DFT results

Measurements on SrHg (Pm-3m) find a volume of 30.93 Å³/atom (diffraction). We ran MACE-MPA-0 (machine-learned potential) on SrHg intermetallic (Pm-3m) and found that its average volume per atom is 32.8 Å³/atom.
We ran PET-OMat-S (machine-learned potential) on Ru2GeSi (P2_1) (+1.5% biaxial strain in the (001) plane) and found that its average volume per atom is 14.1 Å³/atom.
We ran CHGNet 0.3.0 (machine-learned potential) on Ag3CuCo2Sn2 (Amm2) (-1.5% uniaxial strain along [100]) and found that its average volume per atom is 16.6 Å³/atom.
In experiments on AlN (P63mc), the volume is 10.43 Å³/atom (diffraction). We ran TPSS on wurtzite AlN (P63mc) and found that its average volume per atom is 10.5 Å³/atom.
When the yttrium aluminum nitride YAl2N3 (P2_1/m) is calculated with r²SCAN+SOC, the average volume per atom is 10.8 Å³/atom.
Experiment gives Ge (Fd-3m) a volume of 22.64 Å³/atom (298 K, diffraction). When Ge is calculated with PBE, the average volume per atom is 24.0 Å³/atom.
As measured, NbRu (Pm-3m) has a volume of 16.14 Å³/atom (diffraction). We ran PBEsol on beta-NbRu and found that its average volume per atom is 15.4 Å³/atom.
We ran Tersoff (force field) on Ge3Si5 (Pmm2) (+1% biaxial strain in the (001) plane) and found that its average volume per atom is 21.2 Å³/atom.
We ran PET-OMat-S (machine-learned potential) on Li2MgMnPd4 (R-3m) (-1.2% biaxial strain in the (0001) plane) and found that its average volume per atom is 14.3 Å³/atom.
When Ca5Ge3H (I4/mcm) is calculated with r²SCAN+D3(BJ), the average volume per atom is 23.5 Å³/atom.
When the indium scandium aluminum oxide In2ScAlO6 (P-6m2) is calculated with PBEsol, the average volume per atom is 11.9 Å³/atom.
We ran PBEsol on zinc-blende HfC and found that its average volume per atom is 15.8 Å³/atom.
When Mg3SeTe2 (P3m1) is calculated with PET-OMAD-S+D3(BJ) (machine-learned potential), the average volume per atom is 29.6 Å³/atom.
When unstrained TiB (Pnma) is measured, the volume is 10.67 Å³/atom (diffraction). We ran PET-OMAD-S (machine-learned potential) on B27-TiB (+1.6% biaxial strain in the (001) plane) and found that its average volume per atom is 10.7 Å³/atom.
When the indium gallium aluminum nitride In2GaAlN4 (P3m1) (+0.5% biaxial strain in the (11-20) plane) is calculated with PBE, the average volume per atom is 13.7 Å³/atom.
We ran PET-OMat-S (machine-learned potential) on the titanium molybdenum nitride Ti3MoN2 (Imm2) and found that its average volume per atom is 12.5 Å³/atom.